Calculated properties

When YPO4 (I41/amd) is measured, the highest zone-centre phonon is 1058 cm⁻¹ (Raman). According to r2SCAN meta-GGA, xenotime YPO4 (remark: without LO-TO splitting) has a highest zone-center phonon frequency of 1058 cm⁻¹.
According to DFT (PBEsol), TiSi2O6 (C2) (on the lattice of Si2GeO6) (remark: without LO-TO splitting) has a highest zone-center phonon frequency of 1082 cm⁻¹.
According to DFT (PBEsol), K2BiNbO6 (Fm-3m, cubic) (on the lattice of K2TaNbO6) (remark: without LO-TO splitting) has a highest zone-center phonon frequency of 897 cm⁻¹.
At the PBE+D3(BJ) level, a two-dimensional (2D) nanosheet of PbI2 (-1% biaxial strain in its plane) (remark: without LO-TO splitting) shows a highest zone-center phonon frequency of 129 cm⁻¹.
At the PET-OMat-S (machine-learned potential) level, TiV2 (Fd-3m, cubic) (remark: without LO-TO splitting) shows a highest zone-center phonon frequency of 304 cm⁻¹.
According to PET-MAD-S 1.6 (machine-learned potential), SnPb3Si (R3m, rhombohedral) (remark: without LO-TO splitting) has a highest zone-center phonon frequency of 283 cm⁻¹.
At the MACE-MPA-0+D3(BJ) (machine-learned potential) level, CsRbPb2Cl6 (P4/mmm, tetragonal) (remark: without LO-TO splitting) shows a highest zone-center phonon frequency of 268 cm⁻¹.
According to DFT (PBE), W2Mo (P-3m1) (-1.5% biaxial strain in the (0001) plane) (remark: without LO-TO splitting) has a highest zone-center phonon frequency of 238 cm⁻¹.
At the DFT (PBEsol) level, MgHgS2 (R3m) (-1.5% biaxial strain in the (0001) plane) (remark: without LO-TO splitting) shows a highest zone-center phonon frequency of 340 cm⁻¹.
At the SevenNet-0 (machine-learned potential) level, TaWMo2N2 (P21/m) (remark: without LO-TO splitting) shows a highest zone-center phonon frequency of 592 cm⁻¹.
According to DFT (PBEsol), stannite-type CuZn2GaS4 (+2% uniaxial strain along [001], other dimensions held) (remark: without LO-TO splitting) has a highest zone-center phonon frequency of 343 cm⁻¹.
At the r2SCAN meta-GGA level, B3 BeS (remark: without LO-TO splitting) shows a highest zone-center phonon frequency of 564 cm⁻¹.
According to DFT-LDA, Sc3TiN4 (Pm-3m, cubic) (remark: without LO-TO splitting) has a highest zone-center phonon frequency of 582 cm⁻¹.
According to MEAM (force field), TiAl (P4/nmm, tetragonal) (-1.5% uniaxial strain along [100], other dimensions held) (remark: without LO-TO splitting) has a highest zone-center phonon frequency of 367 cm⁻¹.
Measurements on InN (F-43m) find a highest zone-centre phonon of 457 cm⁻¹ (film, Raman scattering). According to DFT (PBEsol), wurtzite InN (P63mc) (+0.75% biaxial strain in the (10-10) plane) (remark: without LO-TO splitting) has a highest zone-center phonon frequency of 554 cm⁻¹.
According to MACE-MPA-0 (machine-learned potential), In3GaAs3Bi (Amm2, orthorhombic) (remark: without LO-TO splitting) has a highest zone-center phonon frequency of 200 cm⁻¹.